DFT results

* Zn6Sb3AsO12 (Pc): DFT (r2SCAN) volume per atom 16.1 A^3/atom
* Tl3CdSb (P21/m): DFT (PBEsol) volume per atom 27.2 A^3/atom
* Pb6Sn4S6TeSe3 (Cm): DFT (PBEsol) volume per atom 26.4 A^3/atom
* Sc2Pt10SiGe (I4/mmm): r2SCAN+rVV10 volume per atom 15.7 A^3/atom
* Pb3Sn2SeTe4 (Imm2): DFT (r2SCAN) volume per atom 33.1 A^3/atom
* TiAuAl (P6_3/mmc): EAM (force field) (remark: doubtful: it relaxed to a cell whose proportions differ from the given one's by over 8%) volume per atom 17.9 A^3/atom
* Sc10CoNi (P-1): DFT (r2SCAN) volume per atom 21.7 A^3/atom
* AgAlSe2 (R-3m): DFT (r2SCAN) volume per atom 23.1 A^3/atom [measured: AgAlSe2 (I-42d): volume = 23.83 Å³/atom (diffraction)]